Computed values

r2SCAN predicts that Rb₂AgSbCl₆ (Fm-3m, cubic) has a highest hole effective mass in any crystal direction of 0.454 m0, a vertical energy spacing from the valence band edge to the next band below of 1.31 eV, a maximum electron or hole effective mass over all directions of 0.45 m0 and a maximum DOS mass md* of the two carrier types of 1.23 m0.

DD-r²SCANH with spin-orbit coupling predicts that SrGe2S5 (Fd-3m) has a calculated band-gap energy of 3.90 eV.

PBEsol gives fcc ScH₂ a square-wire resistivity ρ (w = 8 nm, T = 300 K) of 20.0 μΩ-cm.

r²SCAN, of the electrons alone, at long wavelengths predicts that LaCeTaO₆ (P321, trigonal) has a refr. index of 2.247 and a double refraction of 0.048.

r²SCAN+rVV10, averaged at 300 K predicts that Y4C2SeI2 (P-3m1) has a mean hole effective mass mh* of 0.649 m0.

r2SCAN gives ZnInAlO₄ (R3m, rhombohedral) a ΔEf of -2.29 eV atom⁻¹.

r2SCAN predicts that Rb₂ScReO₆ (Fm-3m, cubic) has a crystal density of 6.25 g/cm³, an energy relative to competing phases of 84 meV atom⁻¹ and a cohesive energy per atom of 5.39 eV atom⁻¹.

r²SCAN+rVV10 predicts that CaAcSnH (P4/nmm, tetragonal) has a crystal density of 6.14 g/cm³, a cohesive energy per atom of 3.74 eV atom⁻¹ and a density of states at the Fermi energy of 0.038 per eV per atom.

PBE gives HfTaPt₆ (Pmm2, orthorhombic) a ΔEf of -0.85 eV atom⁻¹.

r2SCAN gives AuBr (P4₂/ncm, tetragonal) a conduction-band density of states effective mass of 0.64 m0, a lightest principal electron mass of 0.53 m0, an electron effective mass in the heaviest direction of 0.69 m0, a splitting between the lowest and next conduction bands at the conduction band minimum of 1.36 eV, a DOS effective mass md* for holes of 3.74 m0 and a lowest hole effective mass in any crystal direction of 0.45 m0.

Measurements on Li4TeO5 (P-1) find a volume of 9.12 Å³/atom (diffraction). HSE06 predicts that Li₄TeO₅ (P-1, triclinic) has an atomic volume of 9.1 Å3/atom.

Experiment gives Li2BaSiSe4 (I-42m) a band gap of 2.47 eV (tetragonal). HSE06 gives Li₂BaSiSe₄ (I-42m, tetragonal) a calculated minimum direct band gap of 2.81 eV.